With r2SCAN, we obtain for rhombohedral BaIrF6 in R-3m (+1.5% biaxial strain in the (11-20) plane) a near-Fermi-level density of states (DOS, window half-width ≈ 0.2 eV) of 0.709 states/eV per atom and a spin polarisation near the Fermi level of -99.95 %.
With r2SCAN, we obtain for orthorhombic Al3P2As in Imm2 (+0.8% biaxial strain in the (001) plane) a calculated smallest direct gap of 1.942 eV.
Calculations on hexagonal MgCN2 in P6_3/mmc with r2SCAN (remark: without LO-TO splitting) yield a highest optical phonon frequency at Γ of 2287 cm^-1.
With LDA, we obtain for tetragonal CoSn2 in I4/mcm a formation energy per atom of -0.17 eV per atom.
Calculations on tetragonal Au5InGe in P4/mmm with WC yield a near-Fermi-level density of states (DOS, window half-width ≈ 0.2 eV) of 0.336 states/eV per atom.
With PET-OMAD-S (machine-learned potential), we obtain for β-Ga2O3 a Tr(κL)/3 at 300 K of 14.94 W m⁻¹ K⁻¹ and a mean phonon thermal conductivity κph at 300 K, excluding phonon-isotope scattering of 15.08 W m⁻¹ K⁻¹. Measurements on it find a thermal conductivity of 0.2 W/(cm K) (β).
With r2SCAN, we obtain for tetragonal La2YSnN in P4/mmm a unit-cell parameter a of 5.113 Å, a c of 4.832 Å, a density of 6.566 g/cm3 and a mean distance to the closest neighbouring atom of 2.693 Å.
Calculations on tetragonal V3Al in P4/mmm with PBEsol yield an in-plane ρλ product of 9.660 10⁻¹⁶ Ω m² and a c-axis resistivity–mean free path product of 20.18 10⁻¹⁶ Ω m².
With PBEsol, we obtain for rhombohedral Sr2ScBiO6 in R-3 an electron effective mass of 0.64 m₀.
Calculations on cubic NaAgSe in F-43m with r2SCAN yield an electron effective mass of 0.08 m₀.
With LDA (VWN), we obtain for tetragonal HfZrNb2Si2 in I4mm a near-Fermi-level density of states (DOS, window half-width ≈ 0.2 eV) of 0.490 states/eV per atom.
With PBEsol, we obtain for tetragonal KNaLi2Se2 in P4mm a calculated Eg of 2.20 eV.
Calculations on monoclinic HfTiSe2Te2 in Pm (+1.5% biaxial strain in the (100) plane) with rVV10 yield a lowest optical phonon frequency at Γ (imaginary shown as negative) of 58.09 cm^-1.
With HSE06, we obtain for Be3ZnO4 in I-42m a calculated smallest direct gap of 6.325 eV.
Calculations on tetragonal PdIn2 in I4/mcm with HSE06 yield a lowest optical phonon frequency at Γ (imaginary shown as negative) of 77.59 cm^-1.
Calculations on rhombohedral InGa3Al4Sb8 in R3m with BLYP (remark: doubtful: the gap is so narrow that the bands may be crossed or inverted) yield a calculated smallest direct gap of 0.115 eV.
With SG4, we obtain for FrScS2 in P63/mmc (on the lattice of FrScSe2) a lowest optical phonon frequency at Γ (imaginary shown as negative) of 28.37 cm^-1, an average high-frequency dielectric constant of 6.053, a mean long-wavelength refractive index of 2.460 and a double refraction (ne − no) of -0.171.
Calculations on trigonal In2GaTe3 in P-3m1 (-1% biaxial strain in the (0001) plane) with r2SCAN yield a near-Fermi-level density of states (DOS, window half-width ≈ 0.2 eV) of 0.386 states/eV per atom, a ħω_p (directional average) of 5.392 eV, an in-plane Drude plasma frequency of 5.365 eV, a ρ × λ (directional average) of 15.39 10⁻¹⁶ Ω m², an in-plane ρλ product of 15.40 10⁻¹⁶ Ω m² and a c-axis resistivity–mean free path product of 15.37 10⁻¹⁶ Ω m².
Calculations on tetragonal ScZrIn in I4mm with MACE-MPA-0 (machine-learned potential) (remark: doubtful: it relaxed to a cell whose proportions differ from the given one's by over 8%) yield a Hill-averaged shear modulus GH of 39.73 GPa, a Young's modulus (Voigt–Reuss–Hill average) of 102.0 GPa, an elastic modulus C11 of 138.6 GPa, an elastic modulus C12 of 25.17 GPa, an elastic modulus C13 of 69.99 GPa and an elastic modulus C33 of 97.76 GPa.
With HISS, we obtain for CaFeOS in P21 a V/N of 17.9 Å³/atom. Experimentally, CaFeOS (P63mc) has a volume of 17.29 Å³/atom (293 K, diffraction).
With EAM (force field), we obtain for tetragonal Au6Ag in P4/mmm a V/N of 18.1 Å³/atom.
With PBEsol, we obtain for monoclinic BaSrV2O7 in C2 a formation energy per atom of -2.82 eV per atom.
Calculations on cubic HfTiRu2 in Fm-3m (+2.4% biaxial strain in the (001) plane, other dimensions held) with LDA yield a near-Fermi-level density of states (DOS, window half-width ≈ 0.2 eV) of 0.243 states/eV per atom.
Calculations on Ga3As2Sb in Cm with r2SCAN yield a lowest optical phonon frequency at Γ (imaginary shown as negative) of 52.61 cm^-1.
Calculations on Ag3PO4 in P-3m1 (+0.5% uniaxial strain along [11-20]) with PBEsol yield an E(ε) − E(0) of 0.068 meV per atom and a uniaxial stress (+ tensile, − compressive) of 0.322 GPa.
With OFR2, we obtain for orthorhombic Ga4NP2As in Pmm2 a V/N of 18.1 Å³/atom.
Calculations on tetragonal VN in I4_1md with r2SCAN yield a unit-cell parameter a of 2.672 Å, a c of 9.496 Å, a density of 6.362 g/cm3 and a mean distance to the closest neighbouring atom of 2.045 Å. Experimentally, VN (phase not stated) has a density of 6.13 g/cm³ (cubic).
With PBEsol, we obtain for rhombohedral Ga3Al4P7 in R3m a V/N of 20.3 Å³/atom.
With r²SCAN+rVV10, we obtain for trigonal Pd2AuIn3 in P-3m1 a calculated Eg of 0.00 eV.
With SOGGA, we obtain for orthorhombic K5H4Cl in Immm a static dielectric constant of 8.9.
With PET-OMat-S (machine-learned potential), we obtain for ErAl2 in P6/mmm a lowest optical phonon frequency at Γ (imaginary shown as negative) of 151.7 cm^-1.
Calculations on rhombohedral Ti2Pd2GeSi in R3m (-1.2% biaxial strain in the (0001) plane) with PBEsol (remark: without LO-TO splitting) yield a highest optical phonon frequency at Γ of 319 cm^-1.